Compound	Symmetry	Case	Method	Remark	Result	measured
cubic Mn(001) surface	Fm-3m, No. 225	14.0-Å-thick slab	PBE	doubtful	vacuum work function 4.68 eV	Mn (I-43m): work function = 4 eV
rhombohedral Bi2Se3	R-3m	sheet, 3 layers	PBE+D3	-	E<sub>vac</sub> − E<sub>CBM</sub> 5.10 eV	-
IrPd	P4/mmm	(110) surface, 9.7 Å film	PBE	-	electronic DOS in a window of about ±0.2 eV centered on the Fermi energy 1.526 states/eV per atom	-
rhombohedral CoNiSi<sub>4</sub>	R-3m, No. 166	-	r²SCAN+rVV10	doubtful: it includes the strain energy of another functional's geometry	enthalpy of formation -0.44 eV per atom	-
anti-ThCr2Si2-type Ce<sub>2</sub>BiO<sub>2</sub>	I4/mmm, No. 139	-	PBE	-	electronic DOS in a window of about ±0.2 eV centered on the Fermi energy 2.129 states/eV per atom; spin polarisation near the Fermi level 85.33 %; largest atomic spin magnetic moment 0.637 μ_B	-
CaInAl2As	P3m1	-	revPBE	-	electronic DOS in a window of about ±0.2 eV centered on the Fermi energy 0.387 states/eV per atom	-
rhombohedral CaAg	R-3m, No. 166	-	PBE	-	V/N 25.8 Å³ per atom	CaAg (Cmcm): volume = 27.05 Å³/atom (diffraction)
HfWO<sub>4</sub>	-	(010) film, ~10 Å thick ({110} of the parent tetragonal lattice), outermost O replaced by S	WC	-	vacuum work function 4.25 eV	-
TiPtSi2	Pmc21	(010) surface, 19.9 Å film	PBE	-	electronic DOS in a window of about ±0.2 eV centered on the Fermi energy 0.567 states/eV per atom	-
TiMoS4	P-6m2	neutral S-on-Ti antisite, 24-atom cell	rev-vdW-DF2	-	electronic DOS in a window of about ±0.4 eV centered on the Fermi energy 0.096 states/eV per atom	-
TiC2O6	C222	-	PBEsol	-	V/N 11.4 Å³ per atom	-
monoclinic SnSi<sub>5</sub>Ge<sub>6</sub>	Cm, No. 8	-	PBE	-	lattice parameter a 13.37 Å; lattice constant b 4.033 Å; unit-cell parameter c 11.42 Å	-